We ran DFT-PBEsol on MoWN (space group I4$_{1}$md) and found that its lattice constant a is 4.236 Å and its lattice constant c is 7.931 Å.

We ran DFT (LDA) on Al (space group Fm$\bar{3}$m) and found that its density of states within about 0.4 eV of the Fermi level is 0.410 states/eV per atom.

We ran PBE+D3(BJ) on In2GaSe3 (space group Cm) and found that its hole mass (harmonic mean over directions) is 0.135 m_e.

When Ni$_{3}$Co (space group P6$_{3}$/mmc) is calculated with EAM (force field), the volume is 11.3 Å³/atom.

When a (100)-oriented surface of ordered Hf$_{0.5}$Ti$_{0.5}$O$_{2}$ (space group I$\bar{4}$m2) (5.8 Å thick film) is calculated with DFT-PBEsol, the ionization energy is 6.64 eV.

We ran DFT-PBEsol on Zn$_{3}$Mg$_{3}$TeSe$_{5}$ (space group P31m) and found that its longitudinal speed of sound in a polycrystal is 4.208 km/s, its transverse speed of sound in a polycrystal is 2.043 km/s and its elastic Debye temperature is 233.1 K.

We ran MACE-MPA-0 (machine-learned potential) on a (11$\bar{2}$0)-oriented surface of HgSbTe$_{2}$ (space group P$\bar{6}$m2) (5.2 Å thick film) and found that its surface energy is 0.05 J/m2.

When a nanosheet of SnTaS$_{3}$Se (space group Pm) (2 layers thick) is calculated with PBE+D3(BJ), the work function is 5.41 eV.

When Ga replacing Al (site 4 of 5) in ordered W$_{0.5}$Mo$_{0.5}$Al$_{5}$ (space group P312) (1/40 substitution) is calculated with DFT-PBEsol, the lattice constant a is 4.877 Å, the lattice constant c is 8.828 Å, the mean distance from the doped site to its 12 nearest neighbours is 2.785 Å and the change in volume per atom is 0.019 %.

We ran DFT-r2SCAN on P substituting for N in a sheet of ZrNBr (1 in 8) (remark: doubtful) and found that its ionization energy is 6.27 eV.

We ran PET-OMat-S (machine-learned potential) on VTa$_{2}$TiO$_{8}$ (space group P2/m) and found that its bulk modulus is 179 GPa.

When SnGe$_{2}$SeTe$_{2}$ (space group P3m1) is calculated with rSCAN, the computed widest gap near the Fermi level is 0.381 eV and the computed gap between filled and empty levels is 0.381 eV.

We ran DFT-PBEsol on a neutral O-site vacancy (site 6 of 6) in NbTaO$_{5}$ (space group P2/m) (28 atoms per supercell) (remark: doubtful: the moment doesn't fit the electron count, so bands are partly filled on this k-mesh) and found that its net spin moment of the cell is 0.671 μB and its largest spin moment on one atom is 0.214 μB.

When a neutral Al-site vacancy (next to 6 Al, 3 Cu and 2 Pt) in Al$_{3}$CuPt (space group P3m1) (+2% biaxial strain in the (0001) plane, 45-atom supercell) is calculated with DFT-PBE, the mean outward shift of the defect site's first shell of neighbours is -0.032 Å and the largest shift of a host atom is 0.156 Å.

Experimentally, undoped Cd0.5Ca0.5O (alloy, Fm-3m) has an optical gap of 2.83 eV. When a neutral Cd-on-Ca antisite in CaCdO2 (space group P4/mmm) (32-atom cell) is calculated with DFT-PBEsol, the computed widest gap near the Fermi level is 0.297 eV and the computed gap between filled and empty levels is 0.297 eV.

When InP (zincblende, F-43m) is measured, the electron affinity is 4.5 eV (298 K). We ran DFT-PBE on a (10$\bar{1}$0)-oriented surface of wurtzite InP (space group P6$_{3}$mc) (3.6 Å thick film) and found that its electron affinity is 3.10 eV.